{"compound": "Ba2ZrSnO6", "space_group": "P4/mmm", "method": "HSE06@PBE", "calculated minimum vertical band gap [eV]": 4.359, "experiment": "BaZr0.5Sn0.5O3 (alloy, Pm-3m): band gap 4.2 eV (UV-vis diffuse reflectance at room temperature)"}
{"compound": "Sn2BiTaO6", "space_group": "Pmm2", "method": "DFT-PBEsol", "calculated minimum vertical band gap [eV]": 1.527}